Calculated properties

crystal & space group & case & theory & remark & result & expt. \\
\hline
antifluorite Li2Se & - & +2% biaxial strain in the (111) plane, other dimensions held & GW (G₀W₀@PBE) & - & theoretical smallest direct gap 4.851 eV & - \\
ordered SrSe0.5S0.5 & P4/mmm & - & PET-OMAD-S (machine-learned potential) & - & volume 28.2 Å³/atom & - \\
O1 Zn1 & F-43m & at 15 GPa & DFT (PBEsol) & - & hole mass (harmonic mean over directions) 0.401 m_e; shear modulus (Hill average) 24.13 GPa; Young's modulus (Hill average) 69.72 GPa; elastic constant C11 223.3 GPa; elastic constant C12 205.0 GPa & O1 Zn1 (P63mc) at ambient pressure: Young's modulus 127 GPa (ceramic, 298 K, extrapolated to zero porosity); O1 Zn1 (wurtzite, P63mc) at ambient pressure: hole mass 0.59 m_e (single value), shear modulus 45.55 GPa (single crystal, 293 K, Hill average from single-crystal constants, ultrasonic pulse) \\
ordered Ga0.5In0.5P & P3m1 & - & DFT (PBEsol) & - & theoretical smallest direct gap 0.606 eV & Ga0.5In0.5P (alloy, F-43m): band gap 1.9 eV (295 K) \\
ε-Ti2N & P42/mnm & +2.4% biaxial strain in the (001) plane & DFT-LDA & - & density of states within about 0.2 eV of the Fermi level 0.481 states/eV per atom; energy relative to the unstrained cell 20.27 meV/atom; mean in-plane stress, positive in tension 10.89 GPa & - \\
C1 Mo1 W1 & R3m & - & r2SCAN meta-GGA & - & resistivity times mean free path, ρλ (mean over directions) 8.508 10⁻¹⁶ Ω m²; resistivity times mean free path, ρλ (in the basal plane) 7.538 10⁻¹⁶ Ω m²; resistivity times mean free path, ρλ (along c) 11.46 10⁻¹⁶ Ω m²; Poisson's ratio (Hill average) 0.310; longitudinal speed of sound in a polycrystal 6.183 km/s; transverse speed of sound in a polycrystal 3.244 km/s & - \\
fluorite-type AuGa2 & - & at 5 GPa & r2SCAN meta-GGA & - & volume 18.0 Å³/atom & AuGa2 (Fm-3m) at ambient pressure: volume 18.57 Å³/atom (diffraction) \\
γ-TiCu & P4/nmm & - & PW91 & - & theoretical band gap 0.00 eV & - \\
Pt & Fm-3m & - & MS2 & - & density of states within about 0.2 eV of the Fermi level 1.740 states/eV per atom; mean Fermi velocity 4.369 10⁵ m/s & - \\
antifluorite Mg2Si & - & -0.8% uniaxial strain along [111] & DFT (PBEsol) & doubtful: the gap is so narrow that the bands may be crossed or inverted & theoretical band gap 0.07 eV & unstrained Mg2Si (Fm-3m): band gap 0.8 eV (approximate value) \\
ordered AlP0.5Sb0.5 & P-4m2 & -0.75% uniaxial strain along [001] & DFT-LDA & - & volume 24.1 Å³/atom & - \\
As2 Ca1 Mg2 & P-3m1 & on the lattice of CaMg2Sb2 & PBEsol+D3(BJ) & - & hole mass (harmonic mean over directions) 0.194 m_e & - \\